First-principles data

Calculations on HfSnSi₂O₈ (P1̄, no. 2) with MACE-MPA-0 (machine-learned potential) yield a shear modulus (Hill average) of 126.0 GPa, a Young's modulus (Hill average) of 317.4 GPa, a highest zone-centre vibration of the computed cell of 830.0 cm⁻¹, an energy of mixing from SnSiO4 and HfSiO4 in the P21/c structure of 6.230 meV/atom, a Poisson's ratio (Hill average) of 0.259 and a longitudinal speed of sound in a polycrystal of 7.671 km/s.
Calculations on a 2D sheet of Bi₃SbTe₆ with DFT-r2SCAN yield an ionization energy of 5.45 eV.
Calculations on Br substituting for Se in PdSe2 (Pa-3) (1 in 16) with rVV10 yield a density of states within about 0.4 eV of the Fermi level of 0.592 states/eV per atom.
With PBE0@PBE, we obtain for LiH₂N (C2, no. 5) a calculated widest gap near the Fermi level of 5.638 eV and a calculated gap between filled and empty levels of 5.638 eV.
With SevenNet-0+D3(BJ) (machine-learned potential), we obtain for BST50 (I4mm, no. 107) a formation energy of -3.24 eV/atom.
Calculations on RbKBrI (110) (P4/mmm, no. 123) (slab thickness = 14.1 Å) with HSE03 yield a calculated band gap of 4.79 eV.
Calculations on InGaAsSb (112̄0) (P3m1, no. 156) (slab thickness = 6.5 Å) with PW91 (remark: doubtful: it includes the strain energy of another functional's geometry) yield a surface energy of 0.33 J/m2.
With DFT-PBEsol, we obtain for In substituting for Zn in a sheet of ZnGa2S4 (1 in 4) a lattice constant a of 3.707 Å, a height between the outermost atoms of 8.971 Å, a mean distance from the doped site to its 6 nearest neighbours of 2.589 Å and a change in area per atom of 2.836 %.
With DFT-PBEsol, we obtain for RuIr₂Si₆ (I4/mmm, no. 139) a formation energy of -0.45 eV/atom.
With PET-OMat-S (machine-learned potential), we obtain for TlSe-type thallium indium ditelluride (101) (slab thickness = 8.1 Å) a surface energy of 0.28 J/m2.
With r2SCAN+rVV10, we obtain for a neutral As-on-Sb antisite defect (site 2 of 2) in GaAl₃Sb₂As₂ (Pm, no. 6) (32-atom supercell) a calculated widest gap near the Fermi level of 0.664 eV and a calculated gap between filled and empty levels of 0.664 eV.
With DFT-PBE, we obtain for the (11-20) surface of MgZnO2 (P3m1) (9.9 Å film) a calculated band gap of 2.06 eV. In experiments on MgZnO2 (alloy, P63mc), the band gap is 4.5 eV (film).
With DFT-PBE, we obtain for a neutral Al-on-Cu antisite in Pt2CuAl (P4/mmm) (32-atom cell) a mean outward shift of the defect site's first shell of neighbours of 0.007 Å and a largest shift of a host atom of 0.093 Å.
Calculations on a neutral Te-on-Sb antisite defect (next to 1 Se and 5 Te) in Bi₂Sb₂SeTe₅ (P1, no. 1) (30-atom supercell) with r2SCAN+D3(BJ) yield a mean outward shift of the defect site's first shell of neighbours of 0.029 Å and a largest shift of a host atom of 0.169 Å.
Calculations on 2H-Si₀.₅Ge₀.₅ with DFT-HSE06 yield a calculated band gap of 0.98 eV. As measured, Si0.5Ge0.5 (alloy, amorphous) has an optical gap of 1.45 eV (film, hydrogenated a-Si,Ge:H, about 50 at.% Ge, glow discharge, Tauc plot).
Calculations on aluminum tantalate (001) (C2/m, no. 12) (slab thickness = 6.2 Å) with WC yield a calculated smallest direct gap of 4.264 eV.
With DFT-PBEsol, we obtain for an As-for-Si substitution (site 2 of 5) in GeSi₅ (C2/m, no. 12) (1 out of 30) a lattice constant a of 14.31 Å, a lattice constant b of 3.865 Å, a lattice constant c of 9.213 Å, a mean distance from the doped site to its 4 nearest neighbours of 2.442 Å and a change in volume per atom of 0.179 %.
Calculations on α-strontium disilicide (001) (slab thickness = 9.8 Å) with r2SCAN+D3(BJ) yield a surface energy of 1.10 J/m2.
Calculations on Zn substituting for Pt (next to 2 Al, 4 Cu and 6 Pt) in Pt5Cu3Al2 (C2/m) (20% Zn) with DFT-PBEsol yield a lattice constant a of 4.837 Å, a lattice constant b of 13.62 Å, a lattice constant c of 4.526 Å, a mean distance from the doped site to its 12 nearest neighbours of 2.676 Å and a change in volume per atom of -0.846 %.
With DFT-HSE06, we obtain for the (100) surface of Mg2SnSiN4 (I-4) (4.7 Å film) a calculated band gap of 1.78 eV.
With DFT-PBE, we obtain for TiTaC (110) (Imma, no. 74) (slab thickness = 6.5 Å) a density of states within about 0.2 eV of the Fermi level of 0.627 states/eV per atom.
With LAK, we obtain for HfGeSi₂O₈ (Pmmm, no. 47) (remark: doubtful: it includes the strain energy of another functional's geometry) an energy of mixing from GeSiO4 and HfSiO4 in the Pmmm structure of 37.76 meV/atom.
With DFT-PBE, we obtain for zinc-blende Sn₀.₅Ge₀.₅ (110) (6.6 Å thick hydrogen-passivated film) a surface energy relative to the bulk and H2 molecules of 0.408 J/m².
Calculations on a sheet of TaS2 (R-3m) (4 layers) with optB88-vdW yield a work function of 5.22 eV. In the lab, TaS2 (P63/mmc) shows a work function of 5.6 eV.